Simulation summary

Compound  Symmetry  Case  Functional  Remark  Result  measured
Rb2PdF3Cl  Amm2, orthorhombic  under +2.25% shear between [001] and [010]  SevenNet-l3i5 (machine-learned potential)  -  wavenumber of the lowest-lying optical phonon at the Brillouin zone centre (negative if imaginary) 54.17 cm⁻¹  -
Li3CeBi2  P-3m1, trigonal  biaxially strained by -1.5% in the (10-10) plane  DFT-LDA  -  maximum local spin moment 0.893 μB  -
ordered In1.5Al0.5Se3  R3, rhombohedral  biaxially strained by +0.75% in the (0001) plane  DFT (PBEsol)  -  wavenumber of the lowest-lying optical phonon at the Brillouin zone centre (negative if imaginary) 51.21 cm⁻¹  -
Ge3SSe5  P3m1, trigonal  -  rVV10  -  wavenumber of the lowest-lying optical phonon at the Brillouin zone centre (negative if imaginary) 19.36 cm⁻¹  -
SrCd3C4N8  R-3m, rhombohedral  -  DFT (r2SCAN)  doubtful: two programs disagree under PBEsol  average κ_L at 300 K 3.495 W/m·K; c-axis component of the lattice thermal conductivity tensor at 300 K 3.808 W/m·K; directionally averaged lattice thermal conductivity at 300 K without isotope scattering 3.507 W/m·K  -
AgRhO2  P63/mmc, hexagonal  -  DFT (PBEsol)  -  wavenumber of the lowest-lying optical phonon at the Brillouin zone centre (negative if imaginary) 33.20 cm⁻¹; average κ_L at 300 K 56.87 W/m·K; phonon thermal conductivity perpendicular to the c-axis at 300 K 68.41 W/m·K; c-axis component of the lattice thermal conductivity tensor at 300 K 33.77 W/m·K; directionally averaged lattice thermal conductivity at 300 K without isotope scattering 57.49 W/m·K  -
ordered Mg0.4Cd0.4Hg0.2Se0.2Te0.8  Cm, monoclinic  -  DFT (PBEsol)  -  V/N 32.6 A^3/atom  -
ScCu2GaO4  P-3m1, trigonal  -  DFT (PBEsol)  -  static dielectric constant ε_0 12.0  -
In5N2As3  Imm2, orthorhombic  -  DFT (r2SCAN)  -  formation energy from the elements -0.13 eV atom⁻¹  -
CaCu2Se2  C2/m, monoclinic  -  DFT (PBEsol)  -  V/N 18.9 A^3/atom  -
AgPd2Pt5  Amm2, orthorhombic  -  WC  doubtful: it includes the strain energy of another functional's geometry  alloy formation enthalpy from the Amm2 parent compounds Ag3Pt5 and Pd3Pt5 -6.761 meV per atom  -
Zn3GaAl  P63mc  -  HSEsol  doubtful: the k-mesh, or the interpolation on it, may be too coarse  density of states N(E) averaged over approximately E_F ± 0.2 eV 0.254 states/eV per atom  -
RaS2  C2/c  +1.6% biaxial strain in the (001) plane, other dimensions held  hybrid DFT (HSE06)  -  calculated direct band gap 2.907 eV; ΔE vs. the undeformed cell 3.584 meV per atom; mean in-plane stress (negative in compression) 1.085 GPa  -
Na2LiAgBe4Sb4  C2/m  -  hybrid DFT (HSE06)  -  calculated E_gap 0.94 eV  -
Ti2FeB6  R-3m, rhombohedral  -  PET-OMat-S (machine-learned potential)  -  V/N 8.3 A^3/atom  -
SrO  P63/mmc, hexagonal  -  MACE-MPA-0 (machine-learned potential)  -  V/N 17.5 A^3/atom  SrO (Fm-3m): volume 17.01 Å³/atom (diffraction)
WReS3Te  P3m1, trigonal  -  rVV10  without LO-TO splitting  top zone-centre optical mode 405 cm⁻¹  -
CsBrCl2  R-3m, rhombohedral  -  DFT (PBEsol)  -  m_h* (harmonic average over directions) 1.972 m₀; arithmetic mean of the Voigt and Reuss shear moduli 6.59 GPa; modulus of elasticity (Hill average) 16.87 GPa; elastic constant C11 23.12 GPa; elastic constant C12 9.33 GPa  -
SrGaP  P4/nmm, tetragonal  -  hybrid DFT (HSE06)  without LO-TO splitting  top zone-centre optical mode 396 cm⁻¹  -
CsSnP  R3m  -  hybrid DFT (HSE06)  -  calculated E_gap 1.03 eV  -
Zr3Ti3Ge2As  P-62m, hexagonal  -  HISS  -  density of states N(E) averaged over approximately E_F ± 0.2 eV 0.193 states/eV per atom  -
SrMg2BiSb  Cmcm  -  optB88-vdW  -  maximum zone-centre phonon frequency ω_max of the modelled cell 311.2 cm⁻¹  -
MgSnN2  I-42d, tetragonal  +2% [100] uniaxial strain, lateral dimensions fixed  DSH  -  calculated direct band gap 2.318 eV  unstrained MgSnN2 (alloy, Fm-3m): band gap 2.3 eV
InGaAl4P6  P3m1, trigonal  -  PET-MAD-S 1.6 (machine-learned potential)  -  formation energy from the elements -0.62 eV atom⁻¹  -
NbSe  P63/mmc, hexagonal  lattice fixed to that of NbS  hybrid DFT (HSE06)  without LO-TO splitting  top zone-centre optical mode 310 cm⁻¹  -
ordered YSc0.5Al0.5N2  Pmmm, orthorhombic  -  DFT (r2SCAN)  without LO-TO splitting  top zone-centre optical mode 676 cm⁻¹  -
Co3NiGeSi3  R3, rhombohedral  -  r²SCAN+rVV10  -  density of states N(E) averaged over approximately E_F ± 0.2 eV 0.381 states/eV per atom  -
SrCaPt2Ge6  Amm2  -  DFT (r2SCAN)  -  density of states N(E) averaged over approximately E_F ± 0.2 eV 0.301 states/eV per atom; arithmetic mean of the Voigt and Reuss shear moduli 33.01 GPa; modulus of elasticity (Hill average) 88.33 GPa; ν (Hill average) 0.338; longitudinal wave velocity of the polycrystalline aggregate 4.148 km s⁻¹; speed of sound (shear waves, polycrystal) 2.054 km s⁻¹  -
SrCuAgGeS3Se  P1, triclinic  -  PET-OMAD-S (machine-learned potential)  without LO-TO splitting  top zone-centre optical mode 377 cm⁻¹  -
InBPSb  R3m, rhombohedral  -  vdW-DF3-opt1  -  V/N 21.8 A^3/atom  -
SrMgCu2  R3m  -  optB86b-vdW  doubtful: it includes the strain energy of another functional's geometry  formation energy from the elements -0.04 eV atom⁻¹  -
ordered SrS0.75Se0.25  Pm-3m, cubic  -  PET-OMAD-S (machine-learned potential)  -  longitudinal wave velocity of the polycrystalline aggregate 4.738 km s⁻¹; speed of sound (shear waves, polycrystal) 2.780 km s⁻¹; elastic Debye temperature θ_D 304.3 K  -